Computed values

| Crystal | Space group | Case | Functional | Remark | Result | experimental value |
|---|---|---|---|---|---|---|
| K2HCl | No. 166 | neutral potassium vacancy, supercell size: 28 atoms | LAK | - | total spin moment m_s of the cell 1 Bohr magnetons; largest local spin magnetic moment μ_spin 0.089 Bohr magnetons | - |
| NaH | Fm-3m | (001) surface, 21.5 Å film | WC | doubtful: it includes the strain energy of another functional's geometry | γ_surf 0.22 J m⁻² | - |
| Co4NiCuS8 | No. 216 | - | MS2 | doubtful: it includes the strain energy of another functional's geometry | energy of mixing ΔE_mix (reference states: CuCo2S4 and NiCo2S4, both in space group Fd-3m) 2.668 meV atom⁻¹ | - |
| SrBa4(100) slab | No. 87 | film 10.8 angstroms in thickness | r2SCAN | - | density of states N(E) averaged over approximately E_F ± 0.2 eV 1.224 states/eV per atom | - |
| B3AlP2As2 | No. 8 | - | HSE06+D3(BJ) | - | computed bandgap 0.68 eV | - |
| CdZnMg4O6 | No. 6 | - | SevenNet-l3i5+D3(BJ) (machine-learned potential) | - | VRH shear modulus G 81.54 GPa; Young's modulus E in the Hill approximation 208.7 GPa; maximum zone-centre vibrational frequency of the computational cell 601.7 1/cm; energy of mixing ΔE_mix (reference states: Mg2ZnO3 and Mg2CdO3, both in space group P21/m) 13.85 meV atom⁻¹; polycrystalline Poisson's ratio ν (Hill average) 0.280; longitudinal wave velocity of the polycrystalline aggregate 7.252 km s⁻¹ | - |
| CaF2-type platinum dialuminide | - | - | SevenNet-l3i5 (machine-learned potential) | - | formation enthalpy -0.92 eV atom⁻¹ | formation enthalpy = -252 kJ/mol (quoted from the de Boer and Pretorius compilations) |
| Sn3Cu2Ag10Sb | No. 6 | - | revPBE | - | density of states N(E) averaged over approximately E_F ± 0.4 eV 0.258 states/eV per atom | - |